WMo$_{3}$S$_{8}$ (space group Imm2), -0.8% isotropic strain within the (010) plane by PBE+D3(BJ) => longest distance from S to its first shell of neighbours 2.400 Å, strain normal to the (010) plane 0.275 %
TiO2 (space group P6222) by PBEsol => lattice constant a 5.713 Å, lattice constant c 6.275 Å, density 2.243 g/cm³, mean distance to the nearest neighbour 1.808 Å [lab value: TiO2 (tetragonal): density = 4.24 g/cm³ (X-ray)]
Hf2Zr2C3N (space group R3m) by LDA => lattice constant a 3.247 Å, lattice constant c 31.74 Å, density 10.13 g/cm³, mean distance to the nearest neighbour 2.270 Å
NiCuAl$_{3}$ (space group P3m1) by SevenNet-l3i5 (machine-learned potential) => energy of formation -0.4 eV per atom
B$_{5}$N$_{4}$P (space group R3m), -4.5% isotropic strain within the (0001) plane by PBE => strain normal to the (0001) plane 2.598 %
In2GaAs2P5 (space group R3m) by PET-OMat-S (machine-learned potential) => elastic constant C44 27.83 GPa, Poisson's ratio (Hill average) 0.331, longitudinal speed of sound in a polycrystal 4.404 km/s, transverse speed of sound in a polycrystal 2.213 km/s, elastic Debye temperature 256.3 K
rock-salt TiN (space group Fm-3m), -2% uniaxial strain along [001] by MEAM (force field) => volume 9 Å³ per atom [lab value: unstrained TiN (Fm-3m): volume = 9.49 Å³/atom (diffraction)]
Li2SrTa2S7 (space group I4/mmm) by MACE-MPA-0 (machine-learned potential) (remark: doubtful: it relaxed to a cell whose proportions differ from the given one's by over 8%; without LO-TO splitting) => top optical phonon 409 cm⁻¹
HfSiC2 (space group P3m1), P3m1 order with 38% unlike pairs by PBEsol => calculated band gap 0.6 eV
Ge$_{2}$Si (space group Imm2) by PBEsol => volume 22 Å³ per atom
Sn$_{8}$C$_{5}$Ge$_{3}$ (space group Pm), at 10 GPa by r²SCAN => lattice constant a 8.358 Å, lattice constant b 3.135 Å, lattice constant c 10.96 Å, density 7.301 g/cm³, mean distance to the nearest neighbour 2.083 Å, mean distance from the Sn site to its first shell of neighbours 2.149 Å
beta-Si$_{3}$N$_{4}$ by PBE+D3 => hole mass (harmonic mean over directions) 1.029 m_e
ZrTi$_{4}$N$_{5}$ (space group R$\bar{3}$m), -0.8% isotropic strain within the (0001) plane by LDA => volume 9 Å³ per atom
BiPTa$_{2}$O$_{4}$S$_{4}$ (space group Cm) by PBEsol => mean electron mass 0.90 electron masses
CoAl$_{4}$ (space group Ccce) by PET-OMat-S (machine-learned potential) => energy of formation -0.1 eV per atom [lab value: CoAl4 (phase not stated): formation enthalpy = -38.5 kcal/mol (298 K)]
cubic SrTiO$_{3}$ (space group Pm$\bar{3}$m), +2.4% strain along the [111] axis, no transverse cell relaxation by rigid-ion Morse (force field) => energy relative to the unstrained cell 7.013 meV/atom, uniaxial stress, positive in tension 7.600 GPa
In$_{5}$PBiSb$_{3}$ (space group R3m) by PET-MAD-S 1.6 (machine-learned potential) => bulk modulus 44 GPa
Ca$_{2}$TiMnO$_{6}$ (space group P4/mmm) by PET-OMat-S (machine-learned potential) (remark: not the ground state; without LO-TO splitting) => top optical phonon 722 cm⁻¹
CoCuAl$_{2}$ (space group P4/mmm) by PBEsol => density of states within about 0.2 eV of the Fermi level 0.484 states/eV per atom
rutile WO$_{2}$ by rSCAN => density of states within about 0.2 eV of the Fermi level 0.285 states/eV per atom
MnCo (space group P$\bar{6}$m2) by PBEsol => lowest optical phonon at the zone centre (negative if imaginary) 224.2 cm⁻¹
In2Ga3AlN6 (space group Cm) by PET-MAD-S 1.6 (machine-learned potential) => energy of formation -0.6 eV per atom
MoSSe, sheet by PBE (remark: without LO-TO splitting) => top optical phonon 426 cm⁻¹
SnSi$_{5}$C$_{6}$ (space group P3m1), +1.5% [11$\bar{2}$0] uniaxial strain by LDA => volume 11 Å³ per atom